First-principles data

CsErZnTe3 (space group Cmcm), on the r2SCAN+rVV10 structure by TASK (remark: 4f levels left out) → calculated band gap 2.5 eV; vs lab value: band gap = 2.12 eV (approximate value)
iron disilicide (space group No. 64) by optB86b-vdW → cell volume per atom 12 Å^3/atom; vs lab value: volume = 12.54 Å³/atom (diffraction)
indium antimonide by vdW-DF-cx → C33 58.8 GPa, C44 26.2 GPa, C66 26.2 GPa; vs lab value: C44 = 30.2 GPa (cubic ZnS structure)
β-potassium hexafluoroaluminate by HSE06 → calculated band gap 8.7 eV